Calculated properties

Ir2Ni2SiGe3 [Pm], under 12 GPa pressure by DFT-PBE => atomic volume 13.7 A^3/atom
dicobalt silicide [P6_3/mmc] by DFT (LDA) (remark: doubtful: it includes the strain energy of another functional's geometry) => enthalpy of formation -0.47 eV per atom; vs measured: Co2Si (Pnma): formation enthalpy -27.6 kcal/mol (298 K, listed as formation energy)
4H-silicon carbide [P6_3mc] by PET-OMAD-S+D3(BJ) (machine-learned potential) => frequency of the lowest Γ-point optical mode (negative values denote imaginary frequencies) 186.1 cm-1
strontium magnesium niobate [P-3m1], +1% uniaxial deformation along [11-20] by DFT-PBE => ΔE vs. the undeformed cell 0.837 meV/atom, σ (uniaxial, tension positive) 1.993 GPa
PbHfO2S [P4/mmm], under 12 GPa pressure by DFT-PBEsol => frequency of the lowest Γ-point optical mode (negative values denote imaginary frequencies) -113.2 cm-1
Nd2ZnTiO6 [P4/mmm] by rigid-ion Morse (force field) => bulk modulus B 150 GPa
Ca2BiTaO6 [I4/m], under 2.5 GPa pressure by MACE-MPA-0 (machine-learned potential) => atomic volume 14.3 A^3/atom
tetragonal barium titanium oxide [P4mm], +2.4% biaxial strain in (110), no Poisson relaxation by DFT (r2SCAN) (remark: doubtful) => reciprocal of the direction-averaged inverse hole effective mass 1.291 m_e
NiSi [Pmmn], -1.5% uniaxial strain along [100] by DFT (LDA) => frequency of the lowest Γ-point optical mode (negative values denote imaginary frequencies) 178.9 cm-1
Ag3In [Cmmm] by DFT (r2SCAN) (remark: doubtful) => avg. Fermi velocity vF 10.91 10⁵ m/s
GeSi2C2Sn [P3m1] by rev-vdW-DF2 => density of states within about 0.2 eV of the Fermi energy 0.306 states/eV per atom
SnSiO4 [P2_1], constrained to the GeSiO4 lattice by DFT-PBE (remark: doubtful) => reciprocal of the direction-averaged inverse hole effective mass 2.889 m_e
NaAgH2O2 [Pma2], +2.4% biaxial strain in (010), no Poisson relaxation by DFT-PBEsol (remark: doubtful) => reciprocal of the direction-averaged inverse hole effective mass 2.434 m_e
Cr2SbP2 [P63/mmc] by rev-vdW-DF2 => enthalpy of formation 0.08 eV per atom
alpha-RhBi2, -1.5% isotropic strain within the (001) plane by SevenNet-0 (machine-learned potential) => ΔE vs. the undeformed cell 3.877 meV/atom, mean in-plane normal stress in the tension-positive convention -1.521 GPa
ZnCuIn4O8 [F-43m] by BLYP => enthalpy of formation -1.37 eV per atom
Cd3ZnTe4 [Cm], +3% isotropic strain within the (001) plane by DFT-PBEsol => atomic volume 33.4 A^3/atom
ZnCNi3 [Pm-3m], +1% biaxial strain in the (001) plane by DFT-PBE => atomic volume 10.9 A^3/atom
CoNiSSe [P-6m2] by MACE-MPA-0 (machine-learned potential) => atomic volume 14.1 A^3/atom
InLiSe [P4/mmm] by DFT-PBEsol => atomic volume 24.5 A^3/atom
TiAl2 [Fm-3m] by WC (remark: doubtful) => density of states within about 0.2 eV of the Fermi energy 0.663 states/eV per atom
aluminium oxide [R3m], -0.75% isotropic strain within the (0001) plane by DFT-PBEsol (remark: without LO-TO splitting) => highest optical phonon frequency at Γ 869 cm-1; vs measured: unstrained Al2O3 (corundum, R-3c): highest zone-centre phonon 751 cm⁻¹ (ceramic, Raman backscattering)
cuprous sulfide [P4_32_12], +1% uniaxial deformation along [110] by DFT (r2SCAN) => a 4.071 Å, lattice parameter c 10.56 Å, density 6.041 g/cm^3, nearest-neighbor distance averaged over all atoms 2.275 Å, min. Cu–1NN distance 2.273 Å, longest Cu bond length in the first coordination shell 2.733 Å; vs measured: Cu2S (tetragonal, P41212): density 5.93 g/cm³ (quenched high-pressure form, specific gravity); unstrained Cu2S (P43212): a = 3.996, c = 11.287 Å (diffraction)
MgZnO2 [Pmc2_1] by DFT-PBEsol => a 3.270 Å, lattice constant b 5.609 Å, lattice parameter c 5.158 Å, density 4.271 g/cm^3, nearest-neighbor distance averaged over all atoms 1.967 Å, min. O–1NN distance 1.963 Å